DFT results

1. PdBaS2 [Cmcm]: WC average volume per atom 25.1 A^3/atom
2. Pd2Ti [I4/mmm]: MACE-MPA-0 (machine-learned potential) average volume per atom 15.7 A^3/atom
3. AgCuO2 [P21/c]: DFT-r2SCAN average volume per atom 11.6 A^3/atom; vs measured: volume = 11.88 Å³/atom (diffraction)
4. CuAg3 [P6_3/mmc]: PET-OMAD-S (machine-learned potential) average volume per atom 15.4 A^3/atom